DFT results

rock-salt terbium(III) nitride
functional: LDA
ΔH<sub>f</sub>: -1.98 eV atom⁻¹
experiment: formation enthalpy = -350 kJ/mol (powder, 298 K, oxide melt solution calorimetry)

lanthanum tritelluride (Cmcm, #63)
functional: r²SCAN
ΔH<sub>f</sub>: -1.24 eV atom⁻¹

beta-NaFeO2-type lithium gallium diselenide
functional: PBE0
ΔH<sub>f</sub>: -1.06 eV atom⁻¹

BaV<sub>2</sub>O<sub>6</sub>·H<sub>2</sub>O (P2<sub>1</sub>2<sub>1</sub>2<sub>1</sub>, #19)
functional: PBE+U
ΔH<sub>f</sub>: -2.35 eV atom⁻¹

cobalt diphosphide (P2<sub>1</sub>/c, #14)
functional: RPBE
ΔH<sub>f</sub>: -0.48 eV atom⁻¹

PtCe (Cmcm, #63)
functional: r2SCANh
ΔH<sub>f</sub>: -1.36 eV atom⁻¹
experiment: formation enthalpy = -207.6 kJ/mol, or -1.076 eV/atom (298 K, high temperature calorimetry)

hashemite (barium chromate(VI))
functional: rVV10
ΔH<sub>f</sub>: -2.63 eV atom⁻¹
experiment: formation enthalpy = -1446 kJ/mol (298 K)

minium (trilead tetraoxide)
functional: optB88-vdW
ΔH<sub>f</sub>: -1.18 eV atom⁻¹
experiment: formation enthalpy = -1.06 eV/atom (298 K)

anhydrous lithium hydroxide (P4/nmm, #129)
functional: GGA-PBE
ΔH<sub>f</sub>: -1.56 eV atom⁻¹
experiment: formation enthalpy = -484.9 kJ/mol (tetragonal, 298 K)

PbSiO3 (P2/c)
functional: GGA-PBE
ΔH<sub>f</sub>: -2.15 eV atom⁻¹
experiment: formation enthalpy = -1144.9 kJ/mol (alamosite, 298.15 K)

W5B21 (P63/m)
functional: LAK
ΔH<sub>f</sub>: -0.21 eV atom⁻¹

MgCu2-type Mo<sub>2</sub>Hf
functional: PET-MAD (a learned potential that was trained on r2SCAN), at its own relaxed structure and not DFT's
ΔH<sub>f</sub>: -0.16 eV atom⁻¹
experiment: formation enthalpy = -19.2 kJ/mol, or -0.06633 eV/atom (powder, high-temperature direct synthesis calorimetry)

Rb<sub>4</sub>GeP<sub>4</sub>S<sub>12</sub> (C2/c, #15)
functional: rVV10
ΔH<sub>f</sub>: -0.70 eV atom⁻¹

Lu<sub>5</sub>Si<sub>3</sub> (P6<sub>3</sub>/mcm, #193)
functional: GGA-PBEsol
ΔH<sub>f</sub>: -0.74 eV atom⁻¹

Pb3(B3O7)(NO3) (Pnma)
functional: revPBE
remark: it relaxed far from the starting structure
ΔH<sub>f</sub>: -1.49 eV atom⁻¹

CsSc(SeO3)2 (Pnma)
functional: HSEsol
ΔH<sub>f</sub>: -1.86 eV atom⁻¹

L12 Pt<sub>3</sub>Sc (Pm-3m, #221)
functional: r2SCAN+rVV10
ΔH<sub>f</sub>: -1.12 eV atom⁻¹
experiment: formation enthalpy = -0.98 eV/atom

Heusler SnMnRh<sub>2</sub>, geometry: r2SCAN
functional: RPA
remark: from α-Mn and white Sn
ΔH<sub>f</sub>: -0.64 eV atom⁻¹

wurtzite cadmium monosulfide (P6<sub>3</sub>mc, #186)
functional: PET-OMATPES (a learned potential that was trained on r2SCAN), at its own relaxed structure and not DFT's
ΔH<sub>f</sub>: -0.79 eV atom⁻¹
experiment: formation enthalpy = -161.9 kJ/mol (single crystal, 298 K)

hexagonal phosphoric anhydride (R3c, #161)
functional: PET-OMATPES (a learned potential that was trained on r2SCAN), at its own relaxed structure and not DFT's
ΔH<sub>f</sub>: -2.06 eV atom⁻¹
experiment: formation enthalpy = -2984 kJ/mol (hexagonal, 298 K)

β-Pt<sub>3</sub>Nb
functional: HSE06+D3
ΔH<sub>f</sub>: -0.82 eV atom⁻¹

Ba6SbB3S12 (P21/c)
functional: r2SCAN+rVV10
ΔH<sub>f</sub>: -1.66 eV atom⁻¹

orthorhombic ZnSiN2 (Pna21)
functional: B3LYP
ΔH<sub>f</sub>: -0.82 eV atom⁻¹

kyawthuite (bismuth antimonate)
functional: revPBE
ΔH<sub>f</sub>: -1.17 eV atom⁻¹